Task: estimate the PBE0@PBE result for rocksalt AgCl (biaxially strained by +3% in the (110) plane, cell otherwise fixed).
Answer: calculated direct band gap 4.980 eV
In experiments on unstrained AgCl (Fm-3m), the smallest direct gap is 5.1 eV (roughly, at an unstated temperature, from the absorption edge).

Q: What does GGA-PBEsol give for AlScLuYO6 (space group R3)?
A: The hole conductivity effective mass (directional harmonic mean) is 1.887 m_e.

Q: What does CHGNet 0.3.0 (machine-learned potential) give for Ni3CoSi8 (space group Cmmm) (uniaxial strain ∥ [001]: +1%)?
A: The E_strain is 0.216 meV atom⁻¹ and the uniaxial stress (tension positive) is 0.067 GPa.

Task: estimate the GGA-PBE result for hcp Co (space group P63/mmc) (-2% biaxial strain in the (0001) plane).
Answer: net magnetic moment μ 1.6 μ_B/atom
In the lab, unstrained Co (P63/mmc) shows a saturation moment per atom of 1.72 μB (bulk).

Task: estimate the GGA-PBE result for TiCrCN (space group R3m).
Answer: net magnetic moment μ 0.5 μ_B/atom

Task: estimate the AM05 result for Al5AuS8 (space group F-43m).
Answer: mean atomic volume 18 Å³/atom

Q: What does GGA-PBE give for V5P4Br4 (space group Cm) (biaxial ε_∥ = -1%, (001) plane)?
A: The calculated band gap is 0.0 eV.

Q: What does MACE-MPA-0 (machine-learned potential) give for BiSbS3 (space group Pnma)?
A: The mean atomic volume is 27 Å³/atom.

Task: estimate the SevenNet-0 (machine-learned potential) result for WHfN2 (space group P-6m2).
Answer: mean atomic volume 10 Å³/atom

Task: estimate the vdW-DF2 result for NiO (space group P4/nmm).
Answer: mean atomic volume 12 Å³/atom
Measurements on NiO (Fm-3m) find a volume of 9.11 Å³/atom (diffraction).

Q: What does GGA-PBEsol give for Sn8CuAu (space group C222)?
A: The mean atomic volume is 25 Å³/atom.

Task: estimate the HSE06@PBE result for cubic ZrSrO3.
Answer: calculated band gap 5.2 eV

Task: estimate the r²SCAN+D4 result for In2O3 (space group C2/m) (biaxial ε_∥ = +2%, (100) plane).
Answer: average electron effective mass 0.18 m_e
Measurements on unstrained In2O3 (Ia-3) find an electron mass of 0.3 m_e (density-of-states).

Q: What does PBE+D3(BJ) give for TaPt3S2Se6 (space group Pm) (+2% biaxial strain in the (010) plane)?
A: The DOS within ~0.4 eV of E_F is 0.244 states/eV per atom, the E_strain is 5.257 meV atom⁻¹ and the mean in-plane stress (negative in compression) is 2.003 GPa.

Task: estimate the DFT-LDA result for Al7In (space group R-3m).
Answer: mean atomic volume 17 Å³/atom

Task: estimate the SevenNet-0 (machine-learned potential) result for Y2Ba3O5F2 (space group I4/mmm).
Answer: mean atomic volume 19 Å³/atom